DFT results

trigonal ReMoS2Te2 (P3m1, no. 156), Bi substitutional on Re (site 1 of 2), site fraction 1/6; r2SCAN+D3(BJ); unit-cell edge length a: 3.416 Å; cell length c: 26.16 Å; average of the 3 shortest interatomic distances from the doping site: 2.668 Å; ΔV/V (per-atom volumes): 4.498 %
In2Ga2P3As (P1), Sn substituting for Ga (site 3 of 4), 1 in 8; r2SCAN meta-GGA; unit-cell edge length a: 4.065 Å; length of lattice vector b: 7.096 Å; cell length c: 13.96 Å; average of the 4 shortest interatomic distances from the doping site: 2.592 Å; ΔV/V (per-atom volumes): 1.949 %
orthorhombic Cu2SiS3 (Cmc2_1, no. 36), Sn substitutional on Cu, site fraction 1/12; r2SCAN meta-GGA; unit-cell edge length a: 10.94 Å; length of lattice vector b: 6.432 Å; cell length c: 6.184 Å; average of the 4 shortest interatomic distances from the doping site: 2.736 Å; ΔV/V (per-atom volumes): 3.791 %
triclinic ordered Cd0.25Hg0.25Zn0.5Se (P1, no. 1); r2SCAN meta-GGA; unit-cell edge length a: 4.166 Å; length of lattice vector b: 7.203 Å; cell length c: 7.291 Å
Ni5Cu7 (Pmm2); r2SCAN meta-GGA; unit-cell edge length a: 2.487 Å; length of lattice vector b: 4.094 Å; cell length c: 12.98 Å
rhombohedral Sn10Au4Ni (R-3m, no. 166); r2SCAN meta-GGA; unit-cell edge length a: 4.569 Å; cell length c: 60.32 Å; crystallographic density Dx: 9.291 g/cm³; avg. NN distance rNN: 2.814 Å; separation of the closest pair of atoms: 2.659 Å
cubic OsLaRb2O6 (Fm-3m, no. 225); r2SCAN meta-GGA; unit-cell edge length a: 8.568 Å
Ni2ScLaSi2, slab model of the (11-20) surface, roughly 8 angstroms thick, using the ordered phase's crystallographic axes; DFT (PBEsol); unit-cell edge length a: 6.995 Å; length of lattice vector b: 7.125 Å; avg. NN distance rNN: 2.492 Å; thickness between the outermost atoms: 6.312 Å
triclinic InHS (P-1, no. 2); r2SCAN+D3(BJ); unit-cell edge length a: 3.871 Å; length of lattice vector b: 3.873 Å; cell length c: 10.33 Å
tetragonal CuRb2F5 (P4/mmm, no. 123); r2SCAN meta-GGA; unit-cell edge length a: 6.168 Å; cell length c: 3.838 Å
A15 V3Ir (Pm-3n), Sb substituting for V, 1 in 24; r2SCAN meta-GGA; unit-cell edge length a: 4.781 Å; average of the 14 shortest interatomic distances from the doping site: 2.832 Å; ΔV/V (per-atom volumes): 1.558 %
orthorhombic NiHfSc (Pnma, no. 62); r2SCAN meta-GGA; unit-cell edge length a: 6.425 Å; length of lattice vector b: 4.502 Å; cell length c: 7.665 Å; crystallographic density Dx: 8.452 g/cm³; avg. NN distance rNN: 2.506 Å; separation of the closest pair of atoms: 2.486 Å
CaInCl3 (Cmcm); r2SCAN+rVV10; unit-cell edge length a: 4.032 Å; length of lattice vector b: 13.26 Å; cell length c: 10.33 Å
monoclinic CuAg2FrSe2 (C2/m, no. 12); r2SCAN meta-GGA; unit-cell edge length a: 9.565 Å; length of lattice vector b: 5.979 Å; cell length c: 7.065 Å
rhombohedral K2H6SnO6 (R-3, no. 148), Ba substitutional on K, site fraction 1/8; r2SCAN meta-GGA; unit-cell edge length a: 6.551 Å; average of the 12 shortest interatomic distances from the doping site: 2.851 Å; ΔV/V (per-atom volumes): 2.352 %
tetragonal In2AuPd2 (P4/mbm, no. 127); r2SCAN meta-GGA; unit-cell edge length a: 7.423 Å; cell length c: 3.316 Å; crystallographic density Dx: 11.62 g/cm³; avg. NN distance rNN: 2.717 Å; separation of the closest pair of atoms: 2.678 Å
orthorhombic ordered Sc0.5In0.25Al0.25N (Pmm2, no. 25); r2SCAN meta-GGA; unit-cell edge length a: 3.138 Å; length of lattice vector b: 4.482 Å; cell length c: 12.57 Å
tetragonal SnInAu4Sb2 (I4/mmm, no. 139); r2SCAN meta-GGA; unit-cell edge length a: 5.669 Å; cell length c: 11.49 Å; crystallographic density Dx: 11.38 g/cm³; avg. NN distance rNN: 2.834 Å; separation of the closest pair of atoms: 2.834 Å
melilite-type MnSr2Ge2OS6, In substitutional on Ge, site fraction 1/8; r2SCAN meta-GGA (remark: not the ground state); unit-cell edge length a: 9.526 Å; cell length c: 6.262 Å; average distance from the impurity site to its closest neighbour: 2.141 Å; ΔV/V (per-atom volumes): 0.439 %
PdNi5 (P-3m1); r2SCAN meta-GGA; unit-cell edge length a: 2.545 Å; cell length c: 12.22 Å; crystallographic density Dx: 9.683 g/cm³; avg. NN distance rNN: 2.459 Å; separation of the closest pair of atoms: 2.438 Å
hexagonal Ga4Ag6Ca (P-6m2, no. 187), Pb substitutional on Ag (10-fold site), site fraction 1/18; r2SCAN meta-GGA; unit-cell edge length a: 7.458 Å; cell length c: 4.329 Å; average of the 10 shortest interatomic distances from the doping site: 3.082 Å; ΔV/V (per-atom volumes): 2.344 %
rhombohedral Sn3Te4 (R-3m, no. 166); r2SCAN+rVV10; unit-cell edge length a: 4.279 Å; cell length c: 42.28 Å
hexagonal-diamond Ge (P63/mmc); r2SCAN meta-GGA; unit-cell edge length a: 3.995 Å; cell length c: 6.601 Å; crystallographic density Dx: 5.286 g/cm³; avg. NN distance rNN: 2.452 Å; Ge–neighbour distance averaged over the 4 closest atoms: 2.456 Å; vs observed: Ge (P63/mmc): a = 3.986, c = 6.577 Å (nanostructure, synchrotron X-ray diffraction); Ge (α, Fd-3m): density 5.32 g/cm³
rhombohedral ordered Ge0.125Si0.875 (R-3m, no. 166), As substitutional on Ge, biaxially strained by +0.8% in the (0001) plane ({111} in cubic notation), 14.3% replaced by arsenic; DFT (PBEsol); unit-cell edge length a: 4.953 Å; cell length c: 24.83 Å; average of the 6 shortest interatomic distances from the doping site: 2.577 Å; ΔV/V (per-atom volumes): 0.188 %
monoclinic BaH2I2O7 (C2/c, no. 15), Br substitutional on O (site 4 of 4), site fraction 1/14; DFT (PBEsol); unit-cell edge length a: 14.00 Å; length of lattice vector b: 7.797 Å; cell length c: 10.09 Å; average distance from the impurity site to its closest neighbour: 2.378 Å; ΔV/V (per-atom volumes): 7.832 %
tetragonal Al6CrTi (P4/mmm, no. 123); DFT (PBEsol); unit-cell edge length a: 3.791 Å; cell length c: 8.285 Å; crystallographic density Dx: 3.650 g/cm³; avg. NN distance rNN: 2.681 Å; Al–neighbour distance averaged over the 12 closest atoms: 2.766 Å
WNbS2Te2, 2D sheet; r2SCAN meta-GGA; unit-cell edge length a: 3.422 Å; length of lattice vector b: 5.926 Å; thickness between the outermost atoms: 3.937 Å
hexagonal Co3Ru3W2 (P-6m2, no. 187); r2SCAN meta-GGA; unit-cell edge length a: 5.311 Å; cell length c: 4.189 Å
rhombohedral AgBa2Si (R3m, no. 160); r2SCAN meta-GGA; unit-cell edge length a: 4.647 Å; cell length c: 26.59 Å; crystallographic density Dx: 4.113 g/cm³; avg. NN distance rNN: 3.036 Å; separation of the closest pair of atoms: 2.683 Å
monoclinic SrB2S4 (P2/m, no. 10), O substitutional on S (site 2 of 2), site fraction 1/16; HSE06 hybrid DFT; unit-cell edge length a: 5.093 Å; length of lattice vector b: 10.26 Å; cell length c: 10.27 Å; average of the 2 shortest interatomic distances from the doping site: 1.459 Å; ΔV/V (per-atom volumes): -2.381 %
L12 Ir3V, Zr substitutional on vanadium, 25% Zr doping; r2SCAN meta-GGA; unit-cell edge length a: 3.849 Å; average of the 12 shortest interatomic distances from the doping site: 2.780 Å; ΔV/V (per-atom volumes): 3.129 %
1T-TaS2, Pb substitutional on Ta, 11.1% Pb doping; r2SCAN+D3(BJ); unit-cell edge length a: 3.464 Å; cell length c: 5.827 Å; average of the 6 shortest interatomic distances from the doping site: 2.685 Å; ΔV/V (per-atom volumes): 4.329 %